Simulation summary

Task: estimate the HSE06 hybrid DFT result for Ga2SiPo (space group I-42d).
Answer: computed E_gap 0.91 eV

Q: What does PBE0 give for fluorite calcium fluoride?
A: The computed E_gap is 10.13 eV.
In the lab, CaF2 (Fm-3m) shows a band gap of 11.8 eV.

Q: What does HSE06 hybrid DFT give for MgCdO2 (space group R-3m)?
A: The computed E_gap is 2.93 eV.

Q: What does r2SCAN+rVV10 give for Na3MgBiSe (space group Cc)?
A: The computed E_gap is 0.93 eV.

Task: estimate the HSEsol result for Mg2TaN3 (space group Cmc21).
Answer: computed E_gap 4.19 eV

Q: What does r2SCAN meta-GGA give for PtCu7 (space group Fm-3m)?
A: The computed E_gap is 0.00 eV.

Q: What does HSE06 hybrid DFT give for vaterite lutetium borate (space group C2/c, no. 15)?
A: The computed E_gap is 7.42 eV.

Task: estimate the HSE06 hybrid DFT result for trigonal Ag2Mg5Cd3I18 (space group P321, no. 150).
Answer: computed E_gap 3.41 eV

Q: What does r2SCAN meta-GGA give for monoclinic Ba12Hf6Zr5TiO36 (space group C2/m, no. 12)?
A: The computed E_gap is 3.36 eV.

Task: estimate the HSE06 hybrid DFT result for ZnBeSi2N4 (space group Pc).
Answer: computed E_gap 6.03 eV

Q: What does r2SCAN+rVV10 give for rhombohedral CsRb2TlRe4Te10 (space group R3, no. 146)?
A: The computed E_gap is 1.16 eV.

Task: estimate the r2SCANh result for Ni5MnTi2O12 (space group R3).
Answer: computed E_gap 2.02 eV

Task: estimate the HSE06 hybrid DFT result for hexagonal Ra2PbTiO6 (space group P6_3/mmc, no. 194).
Answer: computed E_gap 1.87 eV

Task: estimate the r2SCANh result for tetragonal ordered AlAs0.5P0.5 (space group P-4m2, no. 115).
Answer: computed E_gap 2.05 eV

Q: What does DFT-LDA give for NaPt2Si2 (space group I4/mmm)?
A: The computed E_gap is 0.00 eV.

Task: estimate the r2SCAN+rVV10 result for Cr3Te2Se2 (space group P-3m1).
Answer: computed E_gap 0.00 eV

Q: What does r2SCAN+rVV10 give for OF (space group C2/c)?
A: The computed E_gap is 3.00 eV.

Q: What does DD-RSH-CAM give for cubic beryllium nitride?
A: The computed E_gap is 5.45 eV.
Experiment gives Be3N2 (Ia-3) a band gap of 3.8 eV (film, ellipsometry).

Task: estimate the r2SCAN meta-GGA result for cubic Ba3LaSn4O12 (space group Im-3m, no. 229).
Answer: computed E_gap 0.00 eV

Q: What does HSE06 hybrid DFT give for orthorhombic ZrSn3O8 (space group Immm, no. 71)?
A: The computed E_gap is 3.56 eV.

Q: What does r2SCAN+U give for beta-NaFeO2-type lithium iron(III) oxide?
A: The computed E_gap is 3.54 eV.

Q: What does an optimally tuned hybrid with spin-orbit coupling give for orthorhombic Na4GaAlTa2O10 (space group Pmc2_1, no. 26)?
A: The computed E_gap is 5.46 eV.

Q: What does HSE06 hybrid DFT give for GaS (space group R-3m)?
A: The computed E_gap is 2.41 eV.
Measurements on GaS (3-layer polytype, R-3m) find a band gap of 2.55 eV (film, room-temperature photoluminescence).

Q: What does DD-RSH-CAM give for tetragonal VBO4 (space group I-4, no. 82)?
A: The computed E_gap is 6.65 eV.